compound; space group; case; method; remark; net magnetic moment [μB per atom]; experiment
orthorhombic VW3O8; Immm; -3.6% uniaxial strain along [001]; r²SCAN; -; 0.1; -
Y2MnZrS6; R3; spins 120° spiral; GGA-PBEsol; -; 0.0; -
tetragonal Pb2RuTaO6; P4/mmm; +1% biaxial strain in the (110) plane; OFR2; -; 0.1; -
hexagonal IrCo5; P-62m; +2.4% shear strain between [1-100] and [0001]; GGA-PBEsol; -; 1.3; -
monoclinic CoPtBr6; C2/m; spins ferromagnetic; TASK; -; 0.4; -
InTi4NiSe8; F-43m; -; GGA-PBEsol; -; 0.1; -
VMoCo8; P4/m; -; r2SCAN+rVV10; doubtful; 1.2; -
TiAl3-type VPt3; -; -; WC; -; 0.1; saturation moment per atom 0.025 μB (4.2 K, high-field magnetization to 150 kOe)
KLa2MnO5; Immm; spins up-up-down; HSE; -; 0.1; -
tetragonal Mn2Mo3Pt2Ni3; P4/mmm; +2% biaxial strain in the (110) plane; GGA-PBEsol; doubtful: a reported test of magnetic order or of stability may not show what is said of it; 0.8; -
orthorhombic Ag2FeSnS4; Fmm2; -2% biaxial strain in the (001) plane; HSEsol; -; 0.0; -
cubic Cr4AgZnTe8; F-43m; -; r2SCAN+rVV10; -; 0.8; -
MnNi2; P21/m; -1.5% uniaxial strain along [100]; HSE12s; doubtful: the cells may be in different spin or electronic states, so their differences needn't come from the stated change; 0.4; -
hexagonal FeCo3; P-6m2; -; HSE; -; 2.2; -
rhombohedral BaLa2FeO6; R-3; on the lattice of BaSc2FeO6; r²SCAN; doubtful; 0.2; -
tetragonal NbNiCo2; P4/mmm; -; PBEsol+SOC; -; 0.2; -
Ce2CuRh5B2; I4/mmm; -; optPBE-vdW; -; 0.1; -
rutile VO2; P4_2/mnm; -; GGA-PBEsol; -; 0.3; -
spinel Ni2GeO4; -; -; mBEEF; -; 0.6; -
tetragonal V5CrFe4; P4/mmm; -; rVV10; doubtful; 0.2; -
Mn4FeGa; C2/m; -; GGA-PBEsol; doubtful; 0.5; -
monoclinic Ba2MnP2O8; C2/m; +1.6% biaxial strain in the (001) plane, other dimensions held; r²SCAN; -; 0.4; -
Gd2Rh3Al; R-3m; -; PBEsol+U+SOC; -; 2.4; -
Co2Rh4Ni5; P-1; -; r²SCAN; -; 1.0; -
rhombohedral Eu3SnZnTe5; R3m; at 1 GPa; r²SCAN; -; 2.1; -
Mn4AgC2As; P-6m2; -; BEEF-vdW; -; 1.1; -
orthorhombic CaCuO2; Pmmn; -; revTPSS; -; 0.2; -
orthorhombic UCu2; Cmcm; -; PBEsol+SOC; -; 0.7; -
monoclinic Au4Mn2Li3; C2/m; -; r²SCAN; -; 0.9; -
monoclinic MnCo2Se4; C2/m; -; r²SCAN; -; 0.7; -
orthorhombic Fe5Co6Ga; Immm; -; HSE; -; 2.1; -
monoclinic OsInO4; P2_1/c; -; HSE; doubtful: the run may have ended in a false, metastable or unconverged electronic or spin state; 0.2; -